Computed values

phenacite-type Li2WO4
functional: GGA-PBE
formation energy: -2.3 eV per atom
experiment: formation enthalpy -1603.7 kJ/mol (hexagonal, 298 K)

ThO2 (Fm-3m)
functional: vdW-DF-cx
lattice constant a: 5.577 Å
experiment: a = 5.6 Å (fluorite, 298 K)

Bi2ZnB2O7 (Pba2)
functional: GGA-PBEsol
bulk modulus: 102 GPa

A15 Nb3Al (Pm-3n)
functional: MACE-MPA-0 (a learned potential that was trained on PBE), at its own relaxed structure and not DFT's
volume: 18 Å³ per atom

La2O2Te (I4/mmm), with r2SCAN cell and atomic positions
functional: HSE06 with spin-orbit coupling
computed least direct gap: 2.76 eV

L21 Pd2ZrIn
functional: r²SCAN
lattice constant a: 6.581 Å
experiment: a = 6.553 Å (polycrystal, powder X-ray diffraction)

rock-salt CaS
functional: HSEsol
highest phonon at Γ with LO-TO splitting: 356 cm⁻¹
LO phonon at Γ: 356 cm⁻¹
experiment: zone-centre LO phonon 342 cm⁻¹

BaZnF4 (Cmc21)
functional: RPBE
lattice constant a: 4.282 Å
lattice constant b: 15.352 Å
lattice constant c: 6.070 Å
experiment: a = 4.191, b = 14.513, c = 5.835 Å (10 K, synchrotron powder diffraction, on the paper's own axes)

BiCuOSe (P4/nmm)
functional: RPBE
volume: 18 Å³ per atom

1T-HfTe2
functional: r²SCAN
volume: 32 Å³ per atom

hexagonal La2O3 (P-3m1)
functional: rev-vdW-DF2
computed band gap: 3.8 eV
experiment: band gap 5.5 eV (optical edge)

Ag4V2O7 (Pbca), on the r2SCAN structure
functional: PBE0
computed least direct gap: 3.48 eV

beta-FeB (Pnma)
functional: GGA-PBE
spin moment of Fe: 1.20 μB
experiment: ordered moment 1.1 μB (for Fe, 4 K, magnetisation)

K2SO4 (Pnma)
functional: SCAN
lattice constant a: 7.423 Å
lattice constant b: 5.702 Å
lattice constant c: 9.978 Å
experiment: a = 7.422, b = 5.723, c = 9.998 Å (15 K, diffraction, on the paper's own axes)

fluorite-type SrCl2
functional: GGA-PBE
volume: 29 Å³ per atom
experiment: volume 28.30 Å³/atom (diffraction)

Yb2CdS4 (Fd-3m)
functional: AM05
spin moment of Yb: 0.41 μB